Simulation summary

formula, symmetry, case, functional, result, measured
α-elemental boron, "R-3m, no. 166", -, PET-OMAD-S (machine-learned potential), cell volume per atom 7.2 A^3/atom, volume = 7.32 Å³/atom (diffraction)
silver selenogallate (AgGaSe2), "P-4m2, no. 115", +1.6% [110] uniaxial strain, DFT-HSE06, calculated band gap 0.90 eV, "unstrained AgGaSe2 (I-42d): band gap = 1.8 eV (powder, optical band gap)"